DFT results

Crystal, Space group, System, Functional, Remark, Result, observed
trigonal Ag₃In, P3̄m1, +1.2% biaxial strain in the (0001) plane, DFT-PBEsol, -, "density of states within about 0.2 eV of the Fermi level 0.270 states/eV per atom; mean Fermi velocity 11.41 10⁵ m/s; energy relative to the unstrained cell 2.679 meV/atom; mean in-plane stress, positive in tension 1.853 GPa", -
cubic WRuAgAl, F4̄3m, -, r2SCAN+rVV10, doubtful, density of states within about 0.2 eV of the Fermi level 0.288 states/eV per atom, -
orthorhombic NbNH, Pmn2₁, -, DFT-PBEsol, -, density of states within about 0.2 eV of the Fermi level 0.699 states/eV per atom, -
rhombohedral bismuth monotelluride, R3̄m, "+1% biaxial strain in the (0001) plane, other dimensions held", DFT-PBE, -, "density of states within about 0.2 eV of the Fermi level 0.684 states/eV per atom; energy relative to the unstrained cell 2.547 meV/atom; mean in-plane stress, positive in tension 1.182 GPa", -
MoCrTe4, P-6m2, +2.25% shear strain between [11-20] and [1-100], vdW-DF-cx, -, density of states within about 0.2 eV of the Fermi level 0.378 states/eV per atom; spin polarisation near the Fermi level 77.74 %; largest spin moment on one atom 2.382 μB, -
BaFeO3, P63/mmc, +6.75% shear strain between [1-100] and [11-20], DFT-PBEsol, -, density of states within about 0.2 eV of the Fermi level 0.302 states/eV per atom; spin polarisation near the Fermi level -99.97 %; largest spin moment on one atom 1.671 μB; energy relative to the unstrained cell 9.589 meV/atom; shear stress 3.466 GPa, -
trigonal NiAu₂InSn, P3m1, at 3 GPa, DFT-PBE, -, density of states within about 0.2 eV of the Fermi level 0.405 states/eV per atom, -
Ni3Cu3Sn2, Pmm2, -0.5% uniaxial strain along [001], DFT-PBE, -, density of states within about 0.2 eV of the Fermi level 0.513 states/eV per atom, -
YVS₆, -, nanosheet, DFT-PBEsol, not the ground state; doubtful, density of states within about 0.2 eV of the Fermi level 0.300 states/eV per atom, -
L10 PtNi, P4/mmm, at 16 GPa, WC, -, density of states within about 0.2 eV of the Fermi level 1.771 states/eV per atom, -
1T-PtSe2, P-3m1, at 0.5 GPa, PBE+D3(BJ), -, "density of states within about 0.2 eV of the Fermi level 0.242 states/eV per atom; mean Fermi velocity 4.741 10⁵ m/s; Drude plasma energy (mean over directions) 3.015 eV; Drude plasma energy (in the basal plane) 3.177 eV; Drude plasma energy (along c) 2.661 eV; resistivity times mean free path, ρλ (mean over directions) 27.66 10⁻¹⁶ Ω m²", "PtSe2 (P-3m1): plasma energy = 1.09 eV (in the basal plane, at 10 K, from infrared reflectivity, on a single crystal); PtSe2 (P-3m1) at ambient pressure: plasma energy = 1.09 eV (in the basal plane, 10 K, Drude-Lorentz fit to infrared conductivity)"
orthorhombic titanium monosilicide, Cmmm, -0.8% uniaxial strain along [001], DFT-PBE, -, "density of states within about 0.2 eV of the Fermi level 0.605 states/eV per atom; energy relative to the unstrained cell 0.429 meV/atom; uniaxial stress, positive in tension -1.345 GPa", -
PtCuAl, Fmmm, -, DFT-PBE, doubtful, density of states within about 0.2 eV of the Fermi level 0.290 states/eV per atom, -
trigonal CuGe₂HfO₅, P3m1, -, rVV10, -, density of states within about 0.2 eV of the Fermi level 0.243 states/eV per atom; spin polarisation near the Fermi level -16.93 %; largest spin moment on one atom 0.079 μB, -
orthorhombic SbVO₄, Cmmm, -, DFT-PBEsol, -, density of states within about 0.2 eV of the Fermi level 0.520 states/eV per atom; spin polarisation near the Fermi level 82.24 %, -
Hf3CN2, Immm, on the lattice of Nb3CN2, LAK, -, density of states within about 0.2 eV of the Fermi level 0.222 states/eV per atom, -
rhombohedral CaFe₂HfO₆, R32, -, DFT-PBE, -, density of states within about 0.2 eV of the Fermi level 0.459 states/eV per atom; spin polarisation near the Fermi level -75.90 %; largest spin moment on one atom 2.587 μB, -
Mo, Im-3m, -, DFT-PBEsol, -, density of states within about 0.2 eV of the Fermi level 0.629 states/eV per atom; mean Fermi velocity 7.711 10⁵ m/s, -
WMoN2, P63/mmc, +1.6% biaxial strain in the (0001) plane, rSCAN, -, density of states within about 0.2 eV of the Fermi level 0.352 states/eV per atom, -
Mo2CoS4, C2/m, -0.75% biaxial strain in the (010) plane, GFN1-xTB (tight binding), -, "density of states within about 0.2 eV of the Fermi level 0.743 states/eV per atom; energy relative to the unstrained cell 1.210 meV/atom; mean in-plane stress, positive in tension -1.593 GPa", -
tetragonal BaRuO₂S, P4/mmm, -, DFT-PBE, -, density of states within about 0.2 eV of the Fermi level 0.625 states/eV per atom; spin polarisation near the Fermi level 0.21 %, -
hexagonal Sc₂MoN₂O₂, P6̄m2, on the lattice of Y2MoN2O2, RPBE, -, density of states within about 0.2 eV of the Fermi level 0.214 states/eV per atom, -
rhombohedral ordered Si₂.₅Ge₀.₅C₂, R3m, -, rVV10, "doubtful: the cells may differ in a second way, such as a distortion that only some of them made, so their differences needn't come from the stated change", density of states within about 0.2 eV of the Fermi level 0.184 states/eV per atom, -
Pt2Mo-type VNi2, Immm, -2% uniaxial strain along [100], rev-vdW-DF2, -, density of states within about 0.2 eV of the Fermi level 0.833 states/eV per atom; mean Fermi velocity 3.677 10⁵ m/s, -
tetragonal Ti₅CN₄, I4/m, +0.8% biaxial strain in the (001) plane, DFT-PBEsol, -, "density of states within about 0.2 eV of the Fermi level 0.384 states/eV per atom; energy relative to the unstrained cell 2.297 meV/atom; mean in-plane stress, positive in tension 5.083 GPa", -
Hf2CoNi2Si4, Imm2, at 3 GPa, DFT-PBE, -, density of states within about 0.2 eV of the Fermi level 0.662 states/eV per atom, -
hexagonal Pd₂In, P6₃/mmc, -, DFT (r2SCAN), -, density of states within about 0.2 eV of the Fermi level 0.341 states/eV per atom, -
Pt3NiSi4, Pm, +2% biaxial strain in the (001) plane, RPBE, -, density of states within about 0.2 eV of the Fermi level 0.262 states/eV per atom, -
CsCl-type HfRu, -, -2% biaxial strain in the (110) plane, revPBE, -, density of states within about 0.2 eV of the Fermi level 0.221 states/eV per atom, -
rhombohedral Cd₄SnSe₄Te, R3m, -, DFT (LDA), -, density of states within about 0.2 eV of the Fermi level 0.149 states/eV per atom, -
monoclinic ZnAl, Cm, -, DFT-PBEsol, -, density of states within about 0.2 eV of the Fermi level 0.308 states/eV per atom, -
Y3In2Ga3, P-6m2, -, DFT (LDA), -, density of states within about 0.2 eV of the Fermi level 0.882 states/eV per atom, -